DFT results

compound	symmetry	system	functional	remark	result	lab value
Rh4CuAl5	P4/mmm	-	DFT-PBEsol	-	mean atomic volume 13.1 Å3/atom	-
Ba2SeH2	I4/mmm	-	r²SCAN-L	doubtful	reciprocal of the direction-averaged inverse hole effective mass 3.046 m_e	-
Zn6S2TeSe3	P1	+1.5% strain along [001], no Poisson relaxation	DFT-r2SCAN	without LO-TO splitting	highest phonon wavenumber at q = 0 (without LO–TO splitting) 301 1/cm	-
Pd7Ga	Fm-3m	-	GFN1-xTB (tight binding)	-	aggregate compressional wave velocity V_P 3.902 km s⁻¹; isotropic aggregate V_S 1.313 km s⁻¹; Debye temperature Θ_D from the average sound velocity 178.8 K	-
NaAlP2Se4S2	P1	-	HSE06+D3	-	nearest-neighbor distance averaged over S atoms 2.032 Å	-
NbAs	I41md	-	rev-vdW-DF2	-	frequency of the lowest Γ-point optical mode (negative values denote imaginary frequencies) 143.9 1/cm	-
BaTiAs2O8	P-3	-	DFT-PBEsol	-	formation energy -2.14 eV per atom	-
Ti2CuPd5	I4/mmm	(001) biaxial strain, ε = -3.6%	HSEsol	-	average DOS within approximately ±0.2 eV of the Fermi level 0.272 states/eV per atom; spin polarization near E_F 78.86 %; largest local magnetic moment (spin contribution) 0.568 Bohr magnetons; total energy per atom referenced to zero strain 32.43 meV per atom; mean in-plane stress σ_∥ (positive = tensile) -11.20 GPa	-
YCuIn5	P4/mmm	-	HSEsol	-	K_0 68 GPa	-
Al4S4BrClI2	P1	-	HSE06+D3(BJ)	-	formation energy -1.29 eV per atom	-
Ta2NiIrPt2Zn2	C222	-	DFT-HSE06	-	formation energy -0.59 eV per atom	-
TiWO5	Amm2	-	HISS	doubtful	calculated smallest valence-to-conduction band gap at the same k-point 1.836 eV	-
tetragonal YOF	-	shear strain of +4.5% between the [110] and [001] directions	GLLB-SC	-	calculated bandgap energy 8.72 eV	unstrained YOF (R-3m): band gap = 7.2 eV (powder)
Li2CdSiSeSTe2	Cm	-	DFT-HSE06	-	calculated bandgap energy 1.73 eV	-
SrBi2S6	P-31m	+2% uniaxial strain along [1-100]	SevenNet-l3i5 (machine-learned potential)	-	mean atomic volume 28.4 Å3/atom	-
NaBeSb	P63/mmc	-	DFT-r2SCAN	-	calculated bandgap energy 1.20 eV	-
NbCo2Cu	Fm-3m	(001) biaxial strain, ε = +1.5%	DFT-r2SCAN	-	frequency of the lowest Γ-point optical mode (negative values denote imaginary frequencies) 204.9 1/cm	-
TiMoSi2C4	P3m1	at 4 GPa	DFT-r2SCAN	-	mean atomic volume 11.5 Å3/atom	-
ordered PdGe0.2Si0.8	P4/mmm	-	DFT-PBEsol	-	formation energy -0.37 eV per atom	-
BeZn3S4	Amm2	-	DFT-PBEsol	-	formation energy -0.87 eV per atom	-
Na2ThPbSeS3	Pm	-	r²SCANh+SOC	-	mean atomic volume 25.8 Å3/atom	-
beta-Bi2Ti4O11	-	(001) biaxial strain, ε = +2%	PET-OMat-S (machine-learned potential)	-	mean atomic volume 12.9 Å3/atom	unstrained Bi2Ti4O11 (C2/m): volume = 12.24 Å³/atom (diffraction)
Cu2NiZrO4	P2/m	-	DFT-PBEsol	-	K_0 141 GPa	-
BaFeO3	Pm-3m	-1.5% biaxial strain in the (001) plane	BEEF-vdW	-	mean atomic volume 12.4 Å3/atom	unstrained BaFeO3 (R3m): volume = 13.08 Å³/atom (293 K, diffraction)